Calculated properties

compound, symmetry, system, method, remark, vacuum work function [eV], lab value
orthorhombic Ag2CuAl2, #71, "(010) slab, 3.9 Å slab", DFT-r2SCAN, -, 4.08, -
orthorhombic IrPtSi2, #26, "(010) slab, 6.1 Å slab", DFT (LDA), -, 3.76, -
FeBC, P63mc, "(10-10) surface, 7.1 Å film", DFT-PBEsol, "doubtful: the cells may differ in a second way, such as a distortion that only some of them made, so their differences needn't come from the stated change", 4.08, -
hexagonal Ti2PBr, #187, "(11-20) slab, 8.4 Å slab", DFT-PBE, -, 4.03, -
tetragonal TaVRu2, #123, "(110) slab, 8.3 Å slab", DFT-PBE, -, 4.71, -
CoPdNi, -, "thin (11-20)-oriented layer, about 8 Å thick, with platinum in place of the outermost palladium", PW91, -, 4.46, -
cobalt metal (Co), -, "thin (001)-oriented layer, about 10 Å thick, with copper in place of the outermost cobalt", DFT-PBEsol, -, 4.72, -
HfSeTe, P3m1, "sheet, 2 layers", DFT (LDA), doubtful, 5.10, -
delafossite PdCoO2, R-3m, "(11-20) surface, 8.6 Å film", DFT-PBEsol, -, 4.63, "PdCoO2 (R-3m): work function 7.8 eV (single crystal, (0001) face, scanning tunnelling microscopy)"
orthorhombic TiGeSi, #22, "(110) slab, 4.3 Å slab", DFT-PBE, -, 3.81, -
rhombohedral MgIn2N2, #166, "(11-20) slab, 10.0 Å slab", DFT-PBE, doubtful, 4.15, -
monoclinic In6Al, #12, "(100) slab, 17.5 Å slab", rev-vdW-DF2, -, 4.08, -